AgCuF<sub>6</sub> [R-3]; SevenNet-l3i5 (machine-learned potential) (remark: without LO-TO splitting); maximum zone-center phonon frequency (no LO-TO splitting): 476 1/cm
CrZn6Ga6 [C2/m]; MACE-MPA-0 (machine-learned potential) (remark: without LO-TO splitting); maximum zone-center phonon frequency (no LO-TO splitting): 212 1/cm
ThCr2Si2-type BaRh<sub>2</sub>As<sub>2</sub>; WC; computed band gap: 0.00 eV
NaLaTi<sub>2</sub>O<sub>6</sub> [P4/mmm]; revTPSS (remark: doubtful: it includes the strain energy of another functional's geometry); heat of formation: -3.07 eV per atom
Ti4Ru5Al [P4/mmm]; r2SCAN (remark: doubtful: it includes the strain energy of another functional's geometry); heat of formation: -0.86 eV per atom
L12 VRh<sub>3</sub>, +1.6% biaxial strain in the (001) plane; vdW-DF-C09; mean magnitude of the group velocity on the Fermi surface: 4.744 10⁵ m/s; E<sub>strained</sub> − E<sub>unstrained</sub>: 9.793 meV/atom; ⟨σ<sub>∥</sub>⟩ (tension positive): 7.030 GPa
VCrO<sub>2</sub> [R-3m], spins up-up-down; PBEsol; magnetic moment per atom: 0.21 Bohr magnetons per atom
In<sub>2</sub>SnGeGa<sub>2</sub>Se<sub>6</sub> [Amm2]; r2SCAN; V/N: 23.9 A^3/atom
SbAlCl<sub>6</sub> [C2/m]; vdW-DF-C09 (remark: doubtful); harmonic mean of the directional hole effective masses: 1.702 mₑ
CaY<sub>2</sub>Pt<sub>3</sub> [P4/mmm]; PBEsol; heat of formation: -1.08 eV per atom
BaSrHgSn [F-43m]; BEEF-vdW; Poisson's ratio (Hill): 0.207; aggregate compressional wave velocity V<sub>P</sub>: 2.884 km/s; aggregate shear-wave velocity V<sub>S</sub>: 1.752 km/s; Debye temperature derived from elastic moduli: 173.8 K
TaI<sub>3</sub>Br [C2/m]; rVV10; lowest ω<sub>opt</sub>(Γ) (< 0 if imaginary): 38.19 1/cm
Li<sub>2</sub>FeBr<sub>5</sub> [Cm]; PBEsol; crystallographic density D<sub>x</sub>: 3.677 g cm⁻³; ⟨d<sub>NN</sub>⟩: 2.478 Å; cell length a: 10.31 Å; lattice parameter b: 8.484 Å; unit-cell edge length c: 10.18 Å; lattice angle β of the conventional cell: 107.8 deg
Ni5AlSe2 [I4/mmm], +1.5% biaxial strain in the (001) plane; vdW-DF-cx; N(E) within ~0.2 eV of E<sub>F</sub>: 0.600 states/eV per atom
Sr<sub>4</sub>ZnCdSn<sub>4</sub>O<sub>2</sub>S<sub>12</sub> [P-4], on the lattice of Sr4ZnCdGe4O2S12; MACE-MPA-0 (machine-learned potential); bulk modulus: 52 GPa
C<sub>10</sub>H<sub>4</sub>Br<sub>4</sub>N<sub>2</sub> [Cc], at 6 GPa; HISS; computed min. direct gap: 4.205 eV; harmonic mean of the directional hole effective masses: 1.911 mₑ
TaNb<sub>3</sub>C<sub>4</sub> [P2<sub>1</sub>/m], at 3 GPa; WC; N(E) within ~0.4 eV of E<sub>F</sub>: 0.348 states/eV per atom
HfTiV2Si4 [Pmmm]; optB88-vdW; computed band gap: 0.00 eV
Pb<sub>3</sub>ZrTiRuO<sub>9</sub> [Amm2]; PBEsol; V/N: 12.9 A^3/atom
MgZn2HgS4 [I-4]; PET-MAD-S 1.6+D3(BJ) (machine-learned potential); G<sub>Hill</sub>: 23.61 GPa; Young's modulus (Voigt–Reuss–Hill average): 63.48 GPa; single-crystal elastic constant C11: 88.23 GPa; single-crystal elastic constant C12: 59.00 GPa; single-crystal elastic constant C13: 58.71 GPa; single-crystal elastic constant C33: 82.08 GPa
Pt3Se [Cmcm]; r2SCAN; heat of formation: 0.10 eV per atom
C<sub>9</sub>H<sub>5</sub>N [P-1], at 4 GPa; r²SCAN+rVV10; V/N: 8.8 A^3/atom; vs measured: C9H5N (P-1) at ambient pressure: volume 11.28 Å³/atom (120 K, diffraction)
NaSbS<sub>2</sub> [C2/c]; PBEsol; G<sub>Hill</sub>: 17.38 GPa; Young's modulus (Voigt–Reuss–Hill average): 43.29 GPa; Poisson's ratio (Hill): 0.245; aggregate compressional wave velocity V<sub>P</sub>: 3.697 km/s; aggregate shear-wave velocity V<sub>S</sub>: 2.147 km/s
SrSc<sub>2</sub>O<sub>4</sub> [Ama2]; HSE06; conduction-band effective mass: 0.53 mₑ